Simulation summary

ReW, (010) thin film, ~9 Å thick ({110} of the parent cubic lattice), outermost Re replaced by Ru
functional: PBEsol
calculated E<sub>g</sub>: 0.00 eV

InO<sub>4</sub>Ta (#65), In-site Si, biaxial ε<sub>∥</sub> = +2% on (100) ≡ {110}_tet, doping level 1/4
functional: PBE
net magnetic moment of the simulation cell (spin only): 0.981 μ_B
largest local spin magnetic moment μ<sub>spin</sub>: 0.344 μ_B

GeN<sub>4</sub>O<sub>2</sub>Si<sub>2</sub>Ti (#1)
functional: MACE-MPA-0 (machine-learned potential)
speed of sound (shear waves, polycrystal): 3.947 km/s
elastic Debye temperature θ<sub>D</sub>: 547.4 K

Al<sub>3</sub>GaN<sub>6</sub>Sc<sub>2</sub>(100) (#12), 4.5 Å thick layer
functional: PBE
γ<sub>surf</sub>: 2.65 J/m2

Cd<sub>5</sub>S<sub>3</sub>SeTe(11-20) (#160), 4.2 Å thick layer
functional: PBE
ionization potential (IP): 5.64 eV

tetragonal GeO<sub>2</sub>(100), 11.2 Å thick layer
functional: PBE+D3(BJ)
calculated E<sub>g</sub>: 1.58 eV
measured: bulk GeO2 (rutile, P42/mnm): band gap 4.68 eV (10 K, optical absorption)

hexagonal antiperovskite Ba3NSb (P63/mmc), (11-20) surface, 15.2 Å film
functional: RPBE
electron affinity (EA): 0.46 eV

Ge<sub>3</sub>Si<sub>2</sub>Sn (#156)
functional: PET-OMAD-S (machine-learned potential)
shear modulus (VRH average): 35.61 GPa
Young's modulus E in the Hill approximation: 90.20 GPa
elastic stiffness coefficient c<sub>11</sub>: 117.0 GPa
elastic stiffness coefficient c<sub>12</sub>: 39.47 GPa
elastic stiffness coefficient c<sub>13</sub>: 34.69 GPa
elastic stiffness coefficient c<sub>33</sub>: 127.9 GPa

Al<sub>3</sub>As<sub>7</sub>Ga<sub>4</sub> (#8), neutral Al-on-As antisite (site 3 of 7), 42-atom simulation cell, with respect to the elemental phases
functional: PBE
ΔE<sub>f</sub>: 3.02 eV

GaSeTeTl (#156), freestanding sheet, layer count 2
functional: PET-OMat-S+D3(BJ) (machine-learned potential)
cleaving energy: 0.32 J/m2

GaMnNi<sub>2</sub>(100) (#139), 3.8 Å thick layer
functional: MACE-MPA-0 (machine-learned potential)
γ<sub>surf</sub>: 1.65 J/m2

AsBiLi<sub>2</sub>O<sub>8</sub>Pd<sub>4</sub> (#99)
functional: PBE
E<sub>form</sub>: -0.99 eV per atom